Calculations on GeSi9Sn2 (space group No. 156) with GFN1-xTB (tight binding) (remark: without LO-TO splitting) yield a maximum zone-center phonon frequency (no LO-TO splitting) of 454 cm⁻¹.
Calculations on BeMgS4Zn2 (space group No. 111) (ε_biax = -0.5% in the (100) plane) with DFT (PBEsol) (remark: without LO-TO splitting) yield a maximum zone-center phonon frequency (no LO-TO splitting) of 503 cm⁻¹.
With r2SCAN meta-GGA, we obtain for OSe4Zn5 (space group No. 119) (remark: without LO-TO splitting) a maximum zone-center phonon frequency (no LO-TO splitting) of 361 cm⁻¹.
With r2SCAN meta-GGA, we obtain for Li2Se3Si (space group No. 9) (remark: without LO-TO splitting) a maximum zone-center phonon frequency (no LO-TO splitting) of 480 cm⁻¹.
With DFT (PBEsol), we obtain for CGaV2 (space group No. 194) (ε_biax = +1.5% in the (0001) plane) (remark: without LO-TO splitting) a maximum zone-center phonon frequency (no LO-TO splitting) of 709 cm⁻¹.
With DFT (PBEsol), we obtain for SnZr2 (space group No. 139) (remark: without LO-TO splitting) a maximum zone-center phonon frequency (no LO-TO splitting) of 197 cm⁻¹.
Calculations on Cu10InSn (space group No. 12) (ε_biax = -1.6% in the (010) plane) with r2SCAN meta-GGA (remark: without LO-TO splitting) yield a maximum zone-center phonon frequency (no LO-TO splitting) of 246 cm⁻¹.
With rVV10, we obtain for As2SSe2 (space group R-3m) (-3% biaxial strain in the (0001) plane) (remark: without LO-TO splitting) a maximum zone-center phonon frequency (no LO-TO splitting) of 262 cm⁻¹.
With r2SCAN meta-GGA, we obtain for Ga3N5Ti2 (space group No. 44) (remark: without LO-TO splitting) a maximum zone-center phonon frequency (no LO-TO splitting) of 684 cm⁻¹.
With PET-MAD-S 1.6+D3(BJ) (machine-learned potential), we obtain for As2In5P3 (space group No. 44) (remark: without LO-TO splitting) a maximum zone-center phonon frequency (no LO-TO splitting) of 334 cm⁻¹.
With HSE06 hybrid DFT, we obtain for AgKSe (space group No. 129) ([001]–[110] shear strain: +5.4%) (remark: without LO-TO splitting) a maximum zone-center phonon frequency (no LO-TO splitting) of 146 cm⁻¹.
Calculations on Li3BiS4 (space group I-42m) with PET-MAD-S 1.6 (machine-learned potential) (remark: without LO-TO splitting) yield a maximum zone-center phonon frequency (no LO-TO splitting) of 382 cm⁻¹.
Calculations on Pd2PtZr (space group No. 63) with MACE-MPA-0 (machine-learned potential) (remark: without LO-TO splitting) yield a maximum zone-center phonon frequency (no LO-TO splitting) of 189 cm⁻¹.
Calculations on LiNaRb2S2 (space group No. 115) with SevenNet-l3i5 (machine-learned potential) (remark: without LO-TO splitting) yield a maximum zone-center phonon frequency (no LO-TO splitting) of 282 cm⁻¹.
With DFT (PBEsol), we obtain for full-Heusler Co2MnSn ([110]–[001] shear strain: +2.25%) (remark: without LO-TO splitting) a maximum zone-center phonon frequency (no LO-TO splitting) of 260 cm⁻¹.
With r2SCAN meta-GGA, we obtain for rocksalt GaP (space group No. 225) (remark: doubtful; without LO-TO splitting) a maximum zone-center phonon frequency (no LO-TO splitting) of 135 cm⁻¹. When GaP (zinc blende, F-43m) is measured, the highest zone-centre phonon is 367 cm⁻¹ (Raman spectroscopy).
With PET-MAD-S 1.6 (machine-learned potential), we obtain for AgAlO8Se2 (space group No. 12) (remark: without LO-TO splitting) a maximum zone-center phonon frequency (no LO-TO splitting) of 966 cm⁻¹.
With PET-MAD-S 1.6 (machine-learned potential), we obtain for B8 AlAs (ε_biax = -1.2% in the (0001) plane) (remark: without LO-TO splitting) a maximum zone-center phonon frequency (no LO-TO splitting) of 381 cm⁻¹. Measurements on unstrained AlAs (zinc blende, F-43m) find a highest zone-centre phonon of 363 cm⁻¹ (Raman).
Calculations on BrCl (space group No. 63) with r2SCAN+D3(BJ) (remark: doubtful: it relaxed to a cell whose proportions differ from the given one's by over 8%; without LO-TO splitting) yield a maximum zone-center phonon frequency (no LO-TO splitting) of 279 cm⁻¹.
With r2SCAN meta-GGA, we obtain for BeMg2S3 (space group No. 9) (remark: without LO-TO splitting) a maximum zone-center phonon frequency (no LO-TO splitting) of 504 cm⁻¹.
With HSE06+D3(BJ), we obtain for CeNI (space group P4/nmm) (remark: without LO-TO splitting) a maximum zone-center phonon frequency (no LO-TO splitting) of 577 cm⁻¹.
Calculations on Fe6GeZn (space group No. 123) (ε_biax = -1.6% in the (001) plane) with r2SCAN meta-GGA (remark: without LO-TO splitting) yield a maximum zone-center phonon frequency (no LO-TO splitting) of 314 cm⁻¹.
With DFT (PBEsol), we obtain for AgNiSc2 (space group No. 123) (remark: without LO-TO splitting) a maximum zone-center phonon frequency (no LO-TO splitting) of 257 cm⁻¹.
Calculations on post-perovskite MgGeO3 (space group Cmcm) with DFT (PBEsol) (remark: without LO-TO splitting) yield a maximum zone-center phonon frequency (no LO-TO splitting) of 727 cm⁻¹. Experimentally, MgGeO3 (R-3) has a highest zone-centre phonon of 719 cm⁻¹ (powder, 293 K, Raman spectroscopy).